First-principles data

Mo4AlS8 [No. 216], at p = 1.5 GPa by DFT (PBEsol) → volume 17 Å3/atom [observed: Mo4AlS8 (F-43m) at ambient pressure: volume = 17.65 Å³/atom (diffraction)]
H2HfTeO6 [No. 148] by DFT (PBE) → crystallographic density Dx 7.211 g/cm³, avg. NN distance rNN 1.571 Å, unit-cell parameter a 4.686 Å, c 14.68 Å, average distance from the Te site to its 6 nearest neighbors 1.958 Å
SnPb3Se2Te2 [No. 12] by MACE-MPA-0 (machine-learned potential) → G_VRH 20.22 GPa, VRH-averaged elastic modulus E 51.83 GPa
TaPO5 [C2/c] by CHGNet 0.3.0 (machine-learned potential) → volume 14 Å3/atom [observed: TaPO5 (P21/c): volume = 14.08 Å³/atom (diffraction)]
In2Ga3AlAs6 [No. 8], uniaxial strain ε = -2% along [100] by PET-OMat-S (machine-learned potential) → volume 25 Å3/atom
Sn3S2Se [P-3m1] by DFT (PBEsol) → crystallographic density Dx 5.631 g/cm³, avg. NN distance rNN 2.892 Å, unit-cell parameter a 4.112 Å, c 10.05 Å, average distance from the Sn site to its 6 nearest neighbors 2.906 Å
Al5PAs2Sb2 [No. 8], uniaxial [001] strain of +2.4%, laterally clamped by DFT (PBE) → E_strain 5.401 meV/atom, uniaxial stress (tension positive) 2.813 GPa
Mg2PI [P3m1] by SCAN → theoretical bandgap energy 2.5 eV
VTaGe2 [R-3m] by DFT (PBE) → volume 17 Å3/atom
Sr2ZrSnO6 [No. 87], -0.75% (001) biaxial strain by DFT (PBEsol) → E_strain 1.529 meV/atom, average in-plane stress (tensile positive) -2.186 GPa
SnSi2O6 [No. 21] by DFT (PBE) → volume 17 Å3/atom
HfTiS4 [No. 10], +0.75% shear, axes [010] and [001] by PBE+D3(BJ) (remark: doubtful: the gap is so narrow that the bands may be crossed or inverted) → theoretical smallest direct gap 0.300 eV
ScIn2N3 [P3m1] by DFT (PBEsol) (remark: doubtful) → ε∞ (isotropic average) 8.496
Mg2CdZn3O6 [No. 8] by DFT-LDA (remark: doubtful) → hole effective mass mh* harmonically averaged over directions 0.792 m₀
InB5Al2N8 [I-4m2] by r2SCAN meta-GGA → hole effective mass mh* harmonically averaged over directions 0.870 m₀
Al2PAs [No. 160], uniaxial strain ε = -1.5% along [11-20] by GFN1-xTB (tight binding) → lowest q = 0 optical phonon frequency ν_opt (minus sign if imaginary) 64.35 cm^-1
MoReS4 [C2/m], -2% uniaxial strain along [001] by r²SCAN+D3(BJ) → longest S–X distance (X = first-shell neighbor) 2.426 Å, avg. transverse strain εT 0.456 %
SnGeO4 [No. 119], uniaxial strain ε = -1.2% along [001] by HSE06@PBE → theoretical smallest direct gap 3.292 eV
PbSi4C3Ge2 [No. 160], at p = 2 GPa by rev-vdW-DF2 → volume 15 Å3/atom
Sr2MnSnO6 [No. 123] by DFT (PBE) (remark: not the ground state) → net magnetic moment μ 0.3 μ_B/atom
Na2Ti2Sb2O [No. 139], +2.4% (110) biaxial strain by DFT (PBE) → net magnetic moment μ 0.1 μ_B/atom
Ca2AlTaO6 [I4/m], -2% uniaxial strain along [100] by HSE06@PBE → theoretical bandgap energy 5.9 eV
Ni4Cu3Al11 [No. 38] by DFT (PBE) → theoretical band gap on the k-point mesh, which may exceed the true gap (0 if below 0.1 eV) 0.00 eV
Sn2Pt2S4Te3Se, 2D sheet by DFT (PBEsol) → unit-cell parameter a 7.480 Å, unit-cell parameter b 12.89 Å, avg. NN distance rNN 2.516 Å, thickness between the outermost atoms 3.596 Å, minimum first-shell distance around Te 2.657 Å, longest Te–X distance (X = first-shell neighbor) 2.877 Å
Pb2SnTiO6 [No. 160], ε_biax = +2% in the (0001) plane, all other strains zero by DFT (PBE) → lowest q = 0 optical phonon frequency ν_opt (minus sign if imaginary) -75.24 cm^-1, ε∞ (isotropic average) 6.600, long-wavelength index of refraction (isotropic average) 2.569, double refraction (ne − no) -0.069
MgZnO2 [No. 160], uniaxial strain ε = +2.4% along [11-20] by HSE06@PBE → theoretical smallest direct gap 3.266 eV [observed: MgZnO2 (alloy, P63mc): band gap = 4.5 eV (film)]
Li3As [No. 194], at the lattice parameters of Li3Sb by DFT (PBEsol) → lowest q = 0 optical phonon frequency ν_opt (minus sign if imaginary) 66.04 cm^-1
IrCuGe2 [No. 58] by RPBE → volume 17 Å3/atom
Hf4N3 [No. 139], +1% (001) biaxial strain by SevenNet-l3i5 (machine-learned potential) → E_strain 3.365 meV/atom, average in-plane stress (tensile positive) 3.967 GPa
GeSiCSn [No. 156], +0.8% (0001) biaxial strain by DFT (PBE) → volume 19 Å3/atom
Al6P3AsSb2 [No. 6] by r²SCAN0 → theoretical smallest direct gap 2.223 eV
Sr2BiNbO6 [No. 25] by DFT (PBEsol) → crystallographic density Dx 5.717 g/cm³, avg. NN distance rNN 2.084 Å, unit-cell parameter a 3.977 Å, unit-cell parameter b 7.819 Å, c 5.353 Å, average distance from the Sr site to its 8 nearest neighbors 2.758 Å